First-principles data

InAlSb2 [P3m1], -1% (0001) biaxial strain
functional: PBEsol
theoretical band gap E_g: 0.43 eV

TlBiS2 [R-3m], -3.6% uniaxial strain along [11-20], other dimensions held
functional: LDA
theoretical band gap E_g: 0.00 eV
observed: unstrained TlBiS2 (R-3m): band gap 0.4 eV

Ga2AlSbAs2 [Pm]
functional: r2SCAN
theoretical band gap E_g: 0.63 eV

WTiO4 [Cmmm], +1.2% shear, axes [100] and [001]
functional: r2SCAN
theoretical band gap E_g: 0.00 eV

GaAlN2 [P3m1], ordered, space group P3m1, 17% unlike pairs
functional: PBEsol
theoretical band gap E_g: 2.59 eV

In2GaAlSe6 [Cm]
functional: HSE06@PBE
theoretical band gap E_g: 1.25 eV

MgSiN2 [R3m]
functional: GW (G₀W₀@PBE)
theoretical band gap E_g: 2.99 eV
observed: MgSiN2 (wurtzite-type superstructure, orthorhombic, Pna21): band gap 5.6 eV (powder, X-ray absorption and emission spectroscopy)

AgI [F-43m]
functional: GW (G₀W₀@PBE)
theoretical band gap E_g: 2.36 eV
observed: band gap 2.8 eV (zincblende)

Ge3Si3N8 [Pm]
functional: LDA
theoretical band gap E_g: 3.39 eV

Ge3As4 [P-43m]
functional: PBEsol
remark: doubtful: the gap is so narrow that the bands may be crossed or inverted
theoretical band gap E_g: 0.13 eV

CrMnSe2 [P-3m1], external pressure of 10 GPa
functional: r2SCAN
remark: not the ground state
theoretical band gap E_g: 0.00 eV

Cd2ZnTe3 [P3m1], -1.2% (0001) biaxial strain
functional: GLLB-SC
theoretical band gap E_g: 1.16 eV

Zn6S5Te [Cm]
functional: HSE06@PBE
theoretical band gap E_g: 1.64 eV

ScGeBi3S7 [P3m1]
functional: HSE06
theoretical band gap E_g: 1.42 eV

Ga3NO3 [P63/m]
functional: vdW-DF-C09
remark: doubtful: the gap is so narrow that the bands may be crossed or inverted
theoretical band gap E_g: 0.02 eV

CsTlAs2F12 [P-1]
functional: PBE
theoretical band gap E_g: 4.77 eV